Compound	Space group	System	Method	Remark	Result	lab value
In<sub>2</sub>Zr<sub>4</sub>BO	P-3m1, No. 164	at a pressure of 8 GPa	RPBE	-	calculated E<sub>gap</sub> 0.00 eV	-
Sr4PdO6	R-3c	on the lattice of Ca4PdO6	HSE06@PBE	-	calculated minimum direct band gap 3.373 eV	-
SmMn$_2$Si$_2$	I4/mmm, #139	-3% equibiaxial strain in (001)	DFT-LDA	-	density of states within about 0.2 eV of the Fermi energy 2.375 states/eV per atom; spin polarization near E<sub>F</sub> 80.78 %; maximum spin magnetic moment on a single atom 5.381 μB	-
GeSi3	P3m1	+1.5% biaxial strain in the (0001) plane	GFN1-xTB (tight binding)	without LO-TO splitting	highest optical phonon frequency at Γ 420 cm⁻¹	Si0.75Ge0.25 (diamond-type random alloy, Fd-3m): highest zone-centre phonon 502 cm⁻¹ (film, 300 K, Raman scattering)
GdIn	Pm-3m	-	PBEsol+SOC	-	net magnetization 3.57 μ_B/atom	-
layered perovskite SRO214	I4/mmm, No. 139	(100) in-plane biaxial strain of +3%	GGA-PBE	-	average volume per atom 14.4 Å^3/atom	unstrained Sr2RuO4 (I4/mmm): volume 13.75 Å³/atom (diffraction)
Ti2S3Se	P3m1	-	GFN1-xTB (tight binding)	doubtful: it relaxed to a cell whose proportions differ from the given one's by over 8%	lowest optical phonon frequency at Γ (imaginary shown as negative) -31.85 cm⁻¹	-
Sn<sub>3</sub>VS<sub>4</sub>Se<sub>4</sub>	P-3m1, No. 164	-	DFT-LDA	-	density of states within about 0.4 eV of the Fermi energy 0.282 states/eV per atom; spin polarization near E<sub>F</sub> 53.65 %; maximum spin magnetic moment on a single atom 1.177 μB	-